{"compound": "Hf-Zr-Ga-Al compound HfZr₂Ga₃Al₆", "space_group": "Fmmm, #69", "method": "MS-PBEl", "remark": "doubtful: the cell isn't fully relaxed", "formation energy from the elements [eV atom⁻¹]": -0.5}
{"compound": "D022 NbPd3", "space_group": "I4/mmm", "method": "vdW-DF3-opt1", "volume per atom [Å³ per atom]": 15, "experiment": "volume = 14.90 Å³/atom (diffraction)"}
{"compound": "1T-SnSe2", "space_group": "P-3m1", "system": "at 1 GPa", "method": "HSE06+D3(BJ)", "calculated VBM–CBM gap [eV]": 1.2, "experiment": "SnSe2 (P-3m1): band gap = 1.0 eV (n-type)"}
{"compound": "Y-Zr-Li compound YZrLi₂", "space_group": "Fm3̄m, #225", "method": "DFT (PBEsol)", "remark": "doubtful: two programs disagree under PBEsol", "electron-phonon resistivity at 300 K [micro-ohm cm]": 48}
{"compound": "CaC2-type barium dioxide", "method": "DFT (r2SCAN)", "remark": "doubtful: two programs disagree under PBEsol", "birefringence (n_e − n_o)": 0.070}
{"compound": "lutetium sulfide Lu₂S", "space_group": "P4/nmm, #129", "method": "DFT (PBEsol)", "electron-phonon resistivity at 300 K [micro-ohm cm]": 54}
{"compound": "MgCaGe2P4", "space_group": "I-4", "method": "optPBE-vdW", "reciprocal of the direction-averaged inverse hole effective mass [m₀]": 0.342}
{"compound": "vanadium rhodium antimonide VRhSb", "space_group": "F4̄3m, #216", "system": "at 5 GPa", "method": "DFT (LDA)", "calculated VBM–CBM gap [eV]": 0.0}
{"compound": "Ga₂Al₂NAs₃", "space_group": "Pmm2, #25", "method": "optB88-vdW", "volume per atom [Å³ per atom]": 20}
{"compound": "L12 Ni₃Mn", "method": "optB88-vdW", "DOS near E_F (about ±0.2 eV) [states/eV per atom]": 1.091, "mean carrier speed at the Fermi energy [10⁵ m/s]": 2.457, "spin polarization near the Fermi level [%]": 4.85, "largest atomic spin magnetic moment [μ_B]": 3.166, "experiment": "ordered moment = 3.18 μB (for Mn, ordered alloy, average Mn moment)"}
{"compound": "SnCdCuAgSe₃S", "space_group": "P1, #1", "method": "hybrid DFT (HSE06)", "calculated VBM–CBM gap [eV]": 0.8}
{"compound": "scandium bismuth oxide ScBiO₄", "space_group": "C2/c, #15", "method": "PET-OMat-S (machine-learned potential)", "modulus of rigidity (Hill average) [GPa]": 49.12, "modulus of elasticity (Hill average) [GPa]": 127.9, "ν_VRH": 0.302, "polycrystalline longitudinal sound velocity [km/s]": 4.960, "speed of sound (shear waves, polycrystal) [km/s]": 2.640, "θ_D from elastic constants [K]": 378.6}
{"compound": "Li2SnGeSe3S", "space_group": "Cm", "system": "-0.8% biaxial strain in the (100) plane", "method": "DFT (r2SCAN)", "a-axis lattice constant [angstrom]": 8.537, "length of lattice vector b [angstrom]": 9.542, "c [angstrom]": 6.047, "ρ [g/cm^3]": 4.101, "mean NN distance [angstrom]": 2.397, "shortest Ge–neighbor distance in the first coordination shell [angstrom]": 2.244}
{"compound": "Sr₂LiAsO", "space_group": "P4/mmm, #123", "method": "SG4", "remark": "without LO-TO splitting", "highest phonon wavenumber at q = 0 (without LO–TO splitting) [cm⁻¹]": 344}
{"compound": "Ru-Pt compound RuPt", "space_group": "P4/mmm, #123", "system": "lattice parameters set to CoPt values", "method": "DFT (r2SCAN)", "lowest Γ-point phonon frequency excluding acoustic modes (imaginary reported as negative) [cm⁻¹]": 193.3}
{"compound": "zinc zirconate (ZnZrO₃)", "space_group": "Pnma, #62", "method": "DFT (r2SCAN)", "lowest Γ-point phonon frequency excluding acoustic modes (imaginary reported as negative) [cm⁻¹]": -53.95, "⟨ε_∞⟩": 4.812, "directionally averaged long-wavelength refractive index": 2.194}
{"compound": "vanadium diboride (VB₂)", "space_group": "R3̄m, #166", "system": "uniaxial strain ∥ [0001]: -0.8%", "method": "DFT (r2SCAN)", "a-axis lattice constant [angstrom]": 2.936, "c [angstrom]": 19.86, "ρ [g/cm^3]": 4.877, "mean NN distance [angstrom]": 1.870, "shortest B–neighbor distance in the first coordination shell [angstrom]": 1.696, "longest B bond length in the first coordination shell [angstrom]": 1.792, "experiment": "unstrained VB2 (hexagonal, P6/mmm): density = 5.1 g/cm³ (X-ray)"}
{"compound": "manganese iron germanide MnFe₂Ge₃", "space_group": "Cmmm, #65", "method": "vdW-DF-cx", "calculated VBM–CBM gap [eV]": 0.0}
{"compound": "silver copper iodide AgCu₂I₄", "space_group": "P4̄2m, #111", "system": "under biaxial strain of +1.2% in the (001) plane", "method": "DFT (r2SCAN)", "volume per atom [Å³ per atom]": 33}
{"compound": "ruthenium platinum oxide RuPtO₄", "space_group": "Cmmm, #65", "system": "under biaxial strain of +1.2% in the (001) plane", "method": "DFT (PBEsol)", "volume per atom [Å³ per atom]": 11}
{"compound": "BaMgPd2Zn", "space_group": "I-4m2", "method": "DFT (r2SCAN)", "DOS near E_F (about ±0.2 eV) [states/eV per atom]": 0.350, "Drude plasma energy ħω_p averaged over directions [eV]": 4.013, "Drude plasma frequency for light polarized in the basal plane [eV]": 4.453, "c-axis Drude plasma frequency [eV]": 2.941, "directionally averaged resistivity–mean free path product [10⁻¹⁶ Ω m²]": 21.57, "basal-plane ρλ [10⁻¹⁶ Ω m²]": 18.00}
{"compound": "GaCa₂IO₆", "space_group": "R3, #146", "method": "hybrid DFT (HSE06)", "formation energy from the elements [eV atom⁻¹]": -1.8}
{"compound": "BaZrP2", "space_group": "R-3m", "method": "DFT (PBEsol)", "remark": "without LO-TO splitting", "highest phonon wavenumber at q = 0 (without LO–TO splitting) [cm⁻¹]": 311}
{"compound": "barium scandium oxide Ba₃Sc₂O₆", "space_group": "I4/mmm, #139", "method": "DSH", "calculated minimum direct band gap [eV]": 4.876}